Computed values

compound & symmetry & case & functional & result & lab value \\
\hline
ordered Ga$_{0.5}$Al$_{0.5}$As & P$\bar{4}$m2 & ε$_{biax}$ = -4.5% in the (001) plane, all other strains zero & GW (G₀W₀@PBE) & calculated smallest direct gap 1.824 eV & - \\
zinc-blende AlP & F-43m & +1.5% uniaxial strain along [001] & GFN1-xTB (tight binding) & energy relative to the unstrained cell 1.033 meV/atom; uniaxial stress, positive in tension 1.036 GPa & - \\
CuAu-ordered AlInAs2 & P-4m2 & +0.8% uniaxial strain along [110] & PBE & hole mass (harmonic mean over directions) 0.117 m_e; energy relative to the unstrained cell 0.321 meV/atom; uniaxial stress, positive in tension 0.483 GPa & - \\
ThO2 & P42/mnm & - & r2SCAN & static dielectric constant 17.5 & ThO2 (Fm-3m): static permittivity = 18.9 (low-frequency dielectric measurement) \\
Ta$_2$Ru$_3$Co$_3$ & Pmmm & - & LAK & density of states within about 0.2 eV of the Fermi level 0.955 states/eV per atom & - \\
Sr2InTaO6 & C2/m & +3% biaxial strain in the (100) plane & PBEsol & volume 13.9 Å³/atom & unstrained Sr2InTaO6 (C2/m): volume = 13.61 Å³/atom (diffraction) \\
Cu$_2$MnSn & Cmcm & ε$_{biax}$ = -2.25% in the (100) plane, all other strains zero & SCAN & density of states within about 0.2 eV of the Fermi level 0.400 states/eV per atom; spin polarisation near the Fermi level -32.53 %; largest spin moment on one atom 3.835 μB & unstrained Cu2MnSn (Heusler, Fm-3m): ordered moment = 4.1 μB (for Mn) \\
ordered Sc$_{0.5}$In$_{0.5}$N & P4/mmm & - & SevenNet-l3i5+D3(BJ) (machine-learned potential) & volume 12.0 Å³/atom & - \\